| Formula | Symmetry | Case | Theory | Remark | Result | lab value |
|---|---|---|---|---|---|---|
| GdPdZn | P-62m | - | r2SCAN | - | V/N 19.9 Å3/atom | - |
| Al7O32ReW8 | P1 | - | r2SCAN+U | - | modulus of elasticity in shear 120 GPa; Young's modulus E 308 GPa | - |
| NiSbY | F-43m | - | r2SCAN | another defect is cheaper | minimum swap energy ΔE_swap over pairs of unlike atoms 7.10 eV | - |
| CaSiTeO6 | P312 | - | HSE06 | - | E_form -2.17 eV per atom | - |
| BaBi2Mg2 | P-3m1 | - | r2SCAN | - | net magnetic moment μ 0.00 μB/atom | - |
| C2HfTa | R-3m | - | r2SCAN | - | modulus of elasticity in shear 223 GPa; Young's modulus E 532 GPa | C2HfTa (alloy, Fm-3m): Young's modulus = 559.3 GPa |
| Hg4Mg4NP15Si8 | P1 | gap: own, wavelength: 589, thickness: 500 | r2SCAN with independent particles and r2SCANh's gap, where absorption reaches 1 per μm | by direct transitions alone, 0.35 eV above the indirect gap | absorption onset (α = 1 μm⁻¹) 2.34 eV | - |
| MnNi4Zn3(101) slab | I4/mmm | slab: large | r2SCAN | - | E_ads(H) from r2SCAN -0.72 eV; E_ads(S) from r2SCAN -2.00 eV; hydrogen adsorption energy minus sulfur adsorption energy with the r2SCAN meta-GGA functional 1.29 eV | - |
| CoPt3Si8 | Pm-3m | - | LDA | - | V/N 14.7 Å3/atom | - |
| NiOsSb4(201) slab | C2/m | spin-paired calculation | r2SCAN+rVV10 | - | work function φ 4.41 eV | - |
| Ge2MnZr | Pbam | double counting: fixed, kelvin: 600 | r2SCAN+DMFT at 600 K with a fixed double counting, paramagnetic | - | computed paramagnetic-phase band gap from dynamical mean-field theory 0.0 eV; largest screened local moment along one axis from paramagnetic DMFT 1.67 Bohr magnetons; max. local √⟨m_z²⟩ (DMFT) 2.53 Bohr magnetons | - |
| CaNb16O32Sr7 | Cm | - | r2SCANh | - | computed VBM–CBM gap 1.89 eV | - |